Poisson's ratio: theory against experiment

Ta4AlC3 MAX phase. Calculations give 0.236 with GGA-PBE, 0.238 with PBE0, 0.236 with r²SCAN, 0.237 with DFT-LDA and 0.231 with HSE. Measurements give 0.23 (β).

Ti2SnC MAX phase (P63/mmc). Calculations give 0.207 with PBE0, 0.223 with GGA-PBE, 0.218 with HSE, 0.222 with GGA-PBEsol and 0.226 with DFT-LDA. Experiment gives 0.24.

B6P (R-3m). Calculations give 0.13 with r²SCAN. Experiment gives 0.11 (polycrystal, derived from nanoindentation modulus and X-ray bulk modulus).

dolomite (CaMg(CO3)2). Calculations give 0.291 with r2SCAN0, 0.303 with DFT-LDA, 0.287 with PBE0, 0.28 with RPBE and 0.292 with r²SCAN. Measurements give 0.295 (dolomite), 0.292 (trigonal, 298 K, Hill average from measured single-crystal stiffnesses, ultrasonic pulse) and 0.3 (dolomite).

half-Heusler TiNiSn (F-43m). Calculations give 0.278 with DFT-LDA, 0.269 with GGA-PBE, 0.265 with r²SCAN, 0.269 with HSE and 0.273 with GGA-PBEsol. In the lab it is 0.271 (half-Heusler, polycrystal, RUS).

rock-salt YS (Fm-3m). Calculations give 0.302 with DFT-LDA, 0.3 with GGA-PBE, 0.29 with r²SCAN, 0.297 with HSE and 0.301 with GGA-PBEsol. Experiment gives 0.284 (NaCl type, polycrystal).

rock-salt RbBr (Fm-3m). Calculations give 0.275 with PBE0, 0.307 with DFT-LDA, 0.275 with HSE, 0.286 with GGA-PBEsol and 0.288 with vdW-DF2. Experiment gives 0.297 (rock salt, single crystal, 300 K, Hill average of measured single-crystal constants, ultrasonic pulse), 0.298 (NaCl structure, polycrystal, 298 K, Voigt-Reuss-Hill average of single-crystal constants, from single-crystal elastic constants), 0.267 (298.15 K) and 0.296 (298 K, adiabatic, Hill average of single-crystal elastic constants, ultrasonic).

celestine (SrSO4). Calculations give 0.361 with r2SCAN+D3, 0.343 with r2SCAN+rVV10 and 0.328 with SCAN. Experiment gives 0.38 (celestite, isotropic polycrystal average).

LiH (Fm-3m). Calculations give 0.071 with HSE, 0.071 with PBE0, 0.076 with GGA-PBE, 0.07 with DFT-LDA and 0.069 with r²SCAN. Measurements give 0.106 (isotropic average of measured elastic constants).

BaB2O4 (R3c). Calculations give 0.4 with r²SCAN. In the lab it is 0.41 (β).

SiO2 (P6222). Calculations give 0.384 with CHGNet 0.3.0 (machine-learned potential), 0.384 with SevenNet-0 (machine-learned potential), 0.333 with rev-vdW-DF2, 0.434 with BKS (force field) and 0.398 with GGA-PBE. Measurements give 0.194 (beta quartz).

rutile TiO2 (P42/mnm). Calculations give 0.276 with HSE, 0.289 with GGA-PBEsol, 0.282 with r²SCAN, 0.277 with PBE0 and 0.257 with rigid-ion Morse (force field). Experiment gives 0.28 (rutile) and 0.278 (rutile).

red HgI2. Calculations give 0.342 with MACE-MPA-0+D3(BJ) (machine-learned potential), 0.326 with rev-vdW-DF2, 0.34 with r2SCAN+rVV10, 0.327 with r2SCAN+D3(BJ) and 0.329 with DFT-LDA. In the lab it is 0.328 (tetragonal, 293 K, Hill average of single-crystal elastic constants, ultrasonic pulse).

zinc-blende GaAs (F-43m). Calculations give 0.244 with DFT-LDA, 0.231 with PBE0, 0.243 with GGA-PBEsol, 0.228 with GGA-PBE and 0.238 with r²SCAN. Experiment gives 0.29 (sphalerite) and 0.24.

wurtzite AgI. Calculations give 0.367 with revPBE, 0.396 with HSE, 0.412 with GGA-PBEsol, 0.418 with DFT-LDA and 0.391 with GGA-PBE. Measurements give 0.413 (wurtzite, 298 K, Hill average of measured single-crystal constants, ultrasonic pulse) and 0.4 (β).

RbF (Fm-3m). Calculations give 0.312 with DFT-LDA, 0.302 with SCAN, 0.278 with MACE-MPA-0+D3(BJ) (machine-learned potential) and 0.279 with PBE+D4. Measurements give 0.299 (NaCl structure, polycrystal, 298 K, Voigt-Reuss-Hill average of single-crystal constants, from single-crystal elastic constants) and 0.276 (298.15 K).